DFT results

According to PBE, orthorhombic Hf2O8SiSn (space group Cmm2, orthorhombic) (remark: without LO-TO splitting) has a highest phonon wavenumber at q = 0 (without LO–TO splitting) of 790 cm-1.
At the rev-vdW-DF2 level, orthorhombic BrCl5Ru2 (space group Amm2, orthorhombic) (+3% biaxial strain in the (001) plane, other dimensions held) (remark: doubtful) shows an energy difference ΔE with respect to the unstrained lattice of 9.725 meV/atom.
Measurements on unstrained AsGa (F-43m) find a band gap of 1.43 eV (bulk). According to PBE0, cubic AsGa (space group Pa-3, cubic) (on the lattice of InAs) (remark: doubtful: the k-mesh, or the interpolation on it, may be too coarse) has a calculated minimum direct band gap of 0.672 eV.
As measured, unstrained ClIn5S5 (P21/m) has a volume of 23.65 Å³/atom (diffraction). At the PBE level, monoclinic ClIn5S5 (space group P21/m, monoclinic) (+1.5% biaxial strain in the (001) plane) shows a mean atomic volume of 25 Å3/atom.
At the PET-OMat-S+D3(BJ) (machine-learned potential) level, YTaO4 (space group P21) (+2% biaxial strain in the (001) plane, other dimensions held) shows an energy difference ΔE with respect to the unstrained lattice of 13.19 meV/atom and a mean in-plane stress σ_∥ (positive = tensile) of 8.377 GPa.
At the SCAN level, trigonal HfN2Zr (space group P-3m1, trigonal) (remark: doubtful: it includes the strain energy of another functional's geometry) shows an E_f of -1.6 eV per atom.
At the PBEsol level, rhombohedral Mg2O7Zn5 (space group R3m, rhombohedral) (at 16 GPa) shows a calculated VBM–CBM gap of 1.1 eV.
At the MACE-MPA-0 (machine-learned potential) level, K2ReCl3Br3 (space group R3m) shows a lowest zone-center optical phonon frequency (negative if imaginary) of -28.04 cm-1.
According to HSE06, tetragonal BiGdO8V2 (space group I-4m2, tetragonal) has a max. atomic spin moment m_s of 6.904 μ_B.
At the PBE level, Na2CO3 (space group C2/m) (remark: doubtful) shows a hole effective mass (harmonic mean over directions) of 3.134 mₑ.
According to LAK, rhombohedral NbY (space group R-3m, rhombohedral) has a mean atomic volume of 25 Å3/atom.
At the PW91+U level, rhombohedral O6Sn2SrZn (space group R3, rhombohedral) shows a calculated minimum direct band gap of 1.956 eV.